Calculated properties

Measurements on unstrained AlTaO4 (C2/m) find a volume of 11.73 Å³/atom (diffraction). According to PET-MAD-S 1.6 (machine-learned potential), AlTaO$_{4}$ [C2/m, monoclinic] ([010] axis strained uniaxially by -0.75%) has an average volume per atom of 11.7 Å3/atom.

As measured, CdF2 (Fm-3m) has a density of 6.33 g/cm³ (298 K). At the GGA-PBEsol level, CdF$_{2}$ [P4$_{2}$/mnm, tetragonal] shows a density of 5.486 g/cm³, a nearest-neighbor distance averaged over all atoms of 2.214 angstrom, a cell parameter a of 5.102 angstrom, a lattice parameter c of 3.498 angstrom and a mean bond length between the Cd site and its 6 nearest neighbours of 2.229 angstrom.

At the LDA level, Ba$_{2}$BiTaO$_{6}$ [P4/mmm, tetragonal] shows an electronic density of states near the Fermi level (within about 0.2 eV) of 0.085 states/eV per atom.

At the GGA-PBE level, GaAlNP [P3m1] shows an average volume per atom of 15.9 Å3/atom.

As measured, unstrained GaAs (F-43m) has a volume of 22.59 Å³/atom (diffraction). At the PET-OMat-S (machine-learned potential) level, GaAs (-1.6% isotropic strain within the (001) plane) shows an average volume per atom of 23.4 Å3/atom.

At the SCAN level, TaVS5 [Pm] (at 1 GPa) (remark: doubtful) shows a largest local spin magnetic moment μ$_{spin}$ of 0.992 Bohr magnetons.

According to GGA-PBEsol, MnFe$_{4}$Ni$_{5}$ [P2/m, monoclinic] has an electronic density of states near the Fermi level (within about 0.2 eV) of 0.877 states/eV per atom, a near-E$_{F}$ spin polarization of 12.19 % and a largest local spin magnetic moment μ$_{spin}$ of 2.523 Bohr magnetons.

Experimentally, unstrained BaFe2S3 (Cmcm) has a volume of 21.70 Å³/atom (diffraction). According to PET-MAD-S 1.6 (machine-learned potential), BaFe$_{2}$S$_{3}$ [Cmcm, orthorhombic] ([100] axis strained uniaxially by +1.5%) has an average volume per atom of 20.0 Å3/atom.